First-principles data

Within DFT-HSE06, BaEu2Cu6Al3 (C2/m, no. 12) (biaxially strained by +3.6% in the (010) plane, cell otherwise fixed) is found to have a N(E) within ~0.4 eV of E_F of 0.419 states/eV per atom, a spin polarization near E_F of -2.17 % and a highest spin moment of any atom of 6.983 μB. In2Al2P3Sb (R3m) was studied in PET-OMat-S (machine-learned potential), where its cell volume per atom equals 25.5 Å³/atom. Within DFT-PBEsol, TiFe3Tl2 (P4/mmm) is found to have a cell volume per atom of 15.5 Å³/atom. Ni2Cu2Sn3 (Amm2) was studied in DFT (LDA), where its cell volume per atom equals 16.1 Å³/atom. Within rVV10, chlorothiazide form I (C7H6ClN3O4S2) (remark: doubtful: the cell isn't fully relaxed) is found to have a G_H of 9.19 GPa, a Hill-averaged Young's modulus of 23.82 GPa and a Poisson's ratio (Voigt–Reuss–Hill average) of 0.297. Within AM05, MgZnSSe (R3m) (+1% biaxial strain in the (10-10) plane) is found to have a ΔE vs. the undeformed cell of 1.276 meV atom⁻¹ and a ⟨σ_∥⟩ (tension positive) of 0.888 GPa. Co3CuNi4 (P4/mmm, no. 123) (at the lattice parameters of Co3CuAl4) was studied in DFT-PBEsol, where its N(E) within ~0.2 eV of E_F equals 1.688 states/eV per atom, its spin polarization near E_F equals -81.70 % and its highest spin moment of any atom equals 1.805 μB. YSc4InN6 (P3m1, no. 156) was studied in TPSSh, where its cell volume per atom equals 12.1 Å³/atom. ZrB12 (Fm-3m) was studied in PBEsol+SOC, where its E_form equals -0.23 eV atom⁻¹. Within GW (G0W0 from HSE06), SbGa3Se6 (P21/m, no. 11) (at the lattice parameters of SbAs3Se6) is found to have a calculated E_g (direct) of 1.746 eV. NaLi3H4Se4 (P2, no. 3) was studied in DFT (LDA), where its calculated E_g (direct) equals 2.494 eV. In the lab, unstrained MoP2 (orthorhombic Cmc21) shows a band gap of 0 eV (metallic, no gap). molybdenum diphosphide (Cmc21, no. 36) (+1.6% (001) biaxial strain) was studied in DFT-HSE06, where its calculated band gap equals 0.00 eV. Within DFT-r2SCAN, Li2Al2SeS3 (Amm2, no. 38) (P1 chemical order, 50% hetero-pairs) is found to have an average electron effective mass of 0.32 m₀. Within DFT-r2SCAN, Y2Ag2In3 (C2/m) is found to have an E_form of -0.43 eV atom⁻¹. Within DD-RSH-CAM, C10H9N3 (P-1, no. 2) (P = 1.5 GPa) is found to have a calculated band gap of 4.91 eV. Within DFT-PBEsol, Ti3Cr2N4 (C2/m, no. 12) (P = 4 GPa) is found to have a K_0 of 288 GPa.